First-principles data

Measurements on CdTe (F-43m) find a volume of 34.01 Å³/atom (diffraction).
Task: estimate the LDA result for cinnabar CdTe.
Answer: average volume per atom 29.8 A^3/atom

Q: What does B1WC give for cubic Ca2AlNbO6 (Fm-3m, cubic)?
A: The average volume per atom is 11.1 A^3/atom.

As measured, PbSnO3 (Fd-3m) has a volume of 15.39 Å³/atom (diffraction).
Task: estimate the r2SCAN result for orthorhombic PbSnO3 (Pnma, orthorhombic).
Answer: average volume per atom 13.5 A^3/atom

Q: What does HSE06 give for cubic Cu7Si (Fm-3m, cubic)?
A: The average volume per atom is 11.9 A^3/atom.

Q: What does PET-OMat-S (machine-learned potential) give for tetragonal NiAl4Pb (P4/mmm, tetragonal)?
A: The average volume per atom is 19.8 A^3/atom.

Task: estimate the OFR2 result for Hf2GaN (R3m) (at 10 GPa).
Answer: average volume per atom 14.4 A^3/atom

Q: What does PBEsol give for LaY3O (P4/mmm)?
A: The average volume per atom is 24.3 A^3/atom.

Q: What does PBEsol+D3(BJ) give for rhombohedral Li3AuSe2 (R-3c, rhombohedral)?
A: The average volume per atom is 17.9 A^3/atom.

Q: What does MACE-MPA-0+D3(BJ) (machine-learned potential) give for monoclinic C2BiO3 (C2/m, monoclinic)?
A: The average volume per atom is 14.5 A^3/atom.

Task: estimate the HSE12s result for monoclinic V3CoIr2 (C2/m, monoclinic).
Answer: average volume per atom 12.8 A^3/atom

Q: What does r2SCAN+D3(BJ)-ATM give for BaHfBi2O8 (C2/m)?
A: The average volume per atom is 15.7 A^3/atom.

Task: estimate the rVV10 result for Bi4SeTe5 (R-3m) (+0.8% uniaxial strain along [1-100]).
Answer: average volume per atom 35.1 A^3/atom